Benchmark for C6H10Cl2CuN14 (P21/c)

Volume: calculated: r²SCAN+rVV10 10.7 Å³/atom | lab: 11.42 Å³/atom (293 K, diffraction)